| formula | space group | system | functional | remark | maximum zone-center phonon frequency (no LO-TO splitting) [cm^-1] | experimental value |
|---|---|---|---|---|---|---|
| cubic lanthanum dihydride | - | - | GGA-PBE | without LO-TO splitting | 936 | - |
| orthorhombic TiW2Ta | #47 | - | PET-OMAD-S (machine-learned potential) | without LO-TO splitting | 282 | - |
| HgZnSe2 | R3m | - | PET-OMAD-S (machine-learned potential) | without LO-TO splitting | 208 | - |
| AlB2-type MgB2 | P6/mmm | -2.4% biaxial strain in the (11-20) plane | r²SCAN | without LO-TO splitting | 732 | - |
| vacancy-ordered double perovskite cesium hexachlorostannate | #225 | - | GGA-PBEsol | without LO-TO splitting | 292 | highest zone-centre phonon 308 cm⁻¹ (vacancy-ordered double perovskite, powder, Raman spectroscopy) |
| alpha-calcium fluoride | - | - | GGA-PBEsol | without LO-TO splitting | 320 | highest zone-centre phonon 323 cm⁻¹ (fluorite, single crystal, 300 K, Raman spectroscopy) |
| rock salt rubidium hydride | #225 | - | GGA-PBEsol | without LO-TO splitting | 432 | - |
| tetragonal Al2PtRh | #123 | - | GGA-PBE | without LO-TO splitting | 373 | - |
| Hf2NbCN2 | P-3m1 | - | GGA-PBEsol | without LO-TO splitting | 647 | - |
| rhombohedral BeK4P2 | #166 | - | GGA-PBEsol | without LO-TO splitting | 859 | - |
| rhombohedral TaZrGe2 | #166 | - | GGA-PBE | without LO-TO splitting | 245 | - |
| orthorhombic ordered Hf0.5Ti1.5N | #38 | - | PET-OMat-S (machine-learned potential) | without LO-TO splitting | 582 | - |
| 3R-copper aluminum oxide | - | +1.5% axial strain in the [11-20] direction | GGA-PBEsol | without LO-TO splitting | 750 | unstrained CuAlO2 (delafossite, R-3m): highest zone-centre phonon 767 cm⁻¹ (powder, Raman spectroscopy) |
| rhombohedral ordered Mg0.5Zn0.5O | #160 | -0.75% (0001) biaxial strain | GGA-PBEsol | without LO-TO splitting | 548 | - |
| trigonal WTiC | #156 | - | GGA-PBEsol | without LO-TO splitting | 689 | - |
| HfSiC2 | P3m1 | - | GGA-PBEsol | without LO-TO splitting | 785 | - |
| B1 sodium iodide | - | - | PET-OMAD-S (machine-learned potential) | without LO-TO splitting | 113 | NaI (Fm-3m): highest zone-centre phonon 115 cm⁻¹ (film, far-infrared transmission) |
| rock salt cesium iodide | - | - | GGA-PBEsol | without LO-TO splitting | 62 | CsI (Pm-3m): highest zone-centre phonon 63.7 cm⁻¹ (give or take 1.7) |
| 2H-copper scandium oxide | #194 | - | GGA-PBEsol | without LO-TO splitting | 740 | - |
| Ca2ZnN2 | I4/mmm | - | GGA-PBEsol | without LO-TO splitting | 682 | - |
| hexagonal WTiN2 | #187 | in the HfWN2 lattice | r²SCAN | without LO-TO splitting | 565 | - |
| cubic Cs2TeI6 (cesium tellurium iodide) | #225 | at 1.5 GPa | MACE-MPA-0 (machine-learned potential) | without LO-TO splitting | 151 | - |
| tetragonal ordered HfTa0.5Nb0.5C2 | #123 | - | r²SCAN | without LO-TO splitting | 657 | - |
| SnSi5 | I-4m2 | - | GGA-PBEsol | without LO-TO splitting | 477 | - |